We ran rev-vdW-DF2 on InGaSSe in Cm, monoclinic (under biaxial strain of -1.5% in the (001) plane) and found that its V/N is 24 Å3/atom. When Fe₂RuIn₃ in P4/mmm, tetragonal is calculated with PBEsol (remark: doubtful), the lattice parameter c is 8.906 angstrom. We ran PBEsol on PdS in P4₂/mmc, tetragonal and found that its V/N is 18 Å3/atom. As measured, PdS (P42/m) has a volume of 17.07 Å³/atom (diffraction). When Y₂In₂GaN₅ in R3̄m, rhombohedral is calculated with r²SCAN+rVV10, the ΔE_f is -0.8 eV atom⁻¹. When Pb₄Se₂TeS in Cm, monoclinic is calculated with PET-OMAD-S (machine-learned potential), the V/N is 29 Å3/atom. When CrB₂ in P6₃/mmc, hexagonal is calculated with OFR2, the N(E) within ~0.4 eV of E_F is 0.387 states/eV per atom. We ran r2SCAN on CaCdGe in P4/nmm, tetragonal and found that its D_calc is 5.257 g/cm3, its mean nearest-neighbour distance is 2.925 angstrom, its a-axis length is 4.398 angstrom, its lattice parameter c is 7.352 angstrom and its average distance from the Cd site to its 12 nearest neighbors is 3.089 angstrom. We ran SevenNet-l3i5 (machine-learned potential) on K2TlAsCl6 in R3 and found that its ΔE_f is -1.3 eV atom⁻¹.